First-principles data

According to MACE-MPA-0 (machine-learned potential), ScNbB$_4$ [Pmmm] has an arithmetic mean of the Voigt and Reuss shear moduli of 201.1 GPa and a Young's modulus E in the Hill approximation of 473.3 GPa.
Experiment gives unstrained CrSi2 (P6422) a highest zone-centre phonon of 456 cm⁻¹ (single crystal, 295 K, circularly polarised Raman). According to PBEsol, hexagonal chromium disilicide (uniaxial strain ε = -2.4% along [0001]) (remark: without LO-TO splitting) has an ω$_{max}$(Γ) of 504 1/cm.
At the r2SCAN+rVV10 level, fcc Ca [Fm-3m] shows a N(E) within ~0.2 eV of E$_F$ of 1.153 states/eV per atom, a Drude ħω_p (rms average over x, y and z) of 4.611 eV and a ρ$_{0λ}$ averaged over transport directions of 12.79 10⁻¹⁶ Ω m².
At the PBE0@PBE level, elpasolite cesium silver indium chloride (1.5 GPa) shows a calculated minimum direct band gap of 3.076 eV.
At the r2SCAN level, L12 PtCu$_3$ (remark: doubtful) shows a Fermi-surface average of v$_F$ of 5.817 10⁵ m/s.
At the PW91 level, B2 PtHf [Pm$\bar{3}$m] shows a N(E) within ~0.4 eV of E$_F$ of 0.839 states/eV per atom.
According to GFN1-xTB (tight binding), B4N3P [Amm2] (remark: without LO-TO splitting) has an ω$_{max}$(Γ) of 1571 1/cm.
At the PBE level, a sheet of BiSbSe$_3$ shows an average distance from each atom to its closest neighbor of 2.883 Å, a geometric thickness (center to center of the outermost atoms) of 6.976 Å, an a of 4.121 Å and a d$_{avg}$ (Se site to first-shell neighbours) of 2.954 Å.